Calculated properties

With DFT (PBE), we obtain for HfNiSn (P-62c) a V/N of 17.8 Å³ per atom. In experiments on HfNiSn (F-43m), the volume is 18.76 Å³/atom (diffraction).